Calculated properties

Cu1 Ir1 Ni1 (space group P3m1) was studied in DFT (PBEsol), where its longitudinal speed of sound in a polycrystal equals 5.291 km/s, its transverse speed of sound in a polycrystal equals 2.816 km/s and its elastic Debye temperature equals 406.7 K.

Within HSE06 hybrid DFT, Al2 Ga3 Y1 (space group P-3m1) is found to have a calculated band gap of 0.00 eV.

Experiment gives P4S5 (P21/m) a volume of 23.20 Å³/atom (diffraction). Within rVV10, P4S5 (space group P21) is found to have a volume of 23.9 Å³ per atom.

S4 V1 Y1 (space group I41/amd) was studied in DFT (PBEsol), where its calculated smallest direct gap equals 0.670 eV.

ordered Ge3.5Si2.5C (space group R3m) was studied in r2SCAN meta-GGA, where its lowest optical phonon at the zone centre (negative if imaginary) equals 46.58 cm⁻¹.

Within r2SCANh, Ca1 Nb1 O6 Sb1 (space group Cm) is found to have a calculated band gap of 4.41 eV.

Ag1 In1 S5 Zn3 (space group P1) (at 3 GPa) was studied in HSE06 hybrid DFT, where its calculated band gap equals 2.57 eV.

Within HISS+SOC, Nb1 O5 W1 (space group Amm2) (on the lattice of RuWO5) is found to have a calculated band gap of 0.00 eV.

Within HSE06 hybrid DFT, Ta2NbGa2 (space group P4/mbm) is found to have a lowest optical phonon at the zone centre (negative if imaginary) of 74.61 cm⁻¹.

Within r2SCAN+SOC, B1 Ga1 In2 P3 Sb1 (space group Amm2) is found to have a hole mass (harmonic mean over directions) of 0.158 m_e and an energy of mixing from In3BP3Sb and Ga3BP3Sb in the Amm2 structure of 33.48 meV/atom.

Sb1 Sc2 Te1 (space group R3m) was studied in DFT (PBEsol), where its bulk modulus equals 69 GPa.

Within PET-OMAD-S (machine-learned potential), Al4 Pt2 Ru1 (space group R-3m) (-1% uniaxial strain along [0001]) (remark: without LO-TO splitting) is found to have a highest zone-center phonon frequency of 363 cm⁻¹.

Nb5 Ru1 (space group P4/mmm) (-0.8% uniaxial strain along [100]) was studied in r2SCAN meta-GGA, where its lattice constant c equals 9.852 Å, its density equals 9.121 g/cm³, its mean distance to the nearest neighbour equals 2.802 Å, its shortest distance from Nb to its first shell of neighbours equals 2.774 Å, its longest distance from Nb to its first shell of neighbours equals 3.355 Å and its mean transverse strain equals 0.293 %.

AlGa2 (space group Fd-3m) was studied in MN12-SX, where its density of states within about 0.2 eV of the Fermi level equals 0.328 states/eV per atom.

Within GLLB-SC, Be1 S2 Zn1 (space group Pmc21) (remark: doubtful) is found to have a mean electron effective mass of 0.40 electron masses.

Al2 N1 Y6 (space group Fm-3m) was studied in DFT-LDA (remark: doubtful: it includes the strain energy of another functional's geometry), where its formation energy equals -0.66 eV per atom.

Within DFT (PBEsol), Ba1 K1 O6 Ti2 (space group Pmm2) is found to have a density of states within about 0.2 eV of the Fermi level of 0.513 states/eV per atom, a shear modulus (Hill average) of 76.57 GPa, a Young's modulus (Hill average) of 190.8 GPa, a Poisson's ratio (Hill average) of 0.246, a longitudinal speed of sound in a polycrystal of 6.772 km/s and a transverse speed of sound in a polycrystal of 3.933 km/s.

Within r2SCAN meta-GGA, NiPt5Co2 (space group I4/mmm) is found to have a formation energy of -0.14 eV per atom.

B2 La2 Ni1 Pd1 Rh4 (space group I4/mmm) (+3% uniaxial strain along [001]) was studied in SCAN+rVV10, where its calculated band gap equals 0.00 eV.

Ag1 Ni1 Zr2 (space group Fm-3m) was studied in HSE06 hybrid DFT, where its density of states within about 0.2 eV of the Fermi level equals 1.064 states/eV per atom and its mean Fermi velocity equals 3.674 10⁵ m/s.

Within GAM, SrPdPt2O6 (space group Cmmm) is found to have a density of states within about 0.2 eV of the Fermi level of 0.207 states/eV per atom.

Ti6CoSe2 (space group P-62m) was studied in r2SCAN meta-GGA, where its formation energy equals -0.72 eV per atom.

Within GFN1-xTB (tight binding), SnSi5 (space group P3m1) is found to have a shear modulus (Hill average) of 36.77 GPa, a Young's modulus (Hill average) of 94.92 GPa, an elastic constant C11 of 128.1 GPa, an elastic constant C12 of 49.81 GPa, an elastic constant C13 of 43.11 GPa and an elastic constant C33 of 152.8 GPa.

Within r2SCAN meta-GGA, Ca2 Mg1 S1 Te2 (space group Immm) (remark: doubtful: the cell and its end members may not have kept one structure) is found to have an energy of mixing from Ca2MgS3 and Ca2MgTe3 in the Immm structure of 43.66 meV/atom.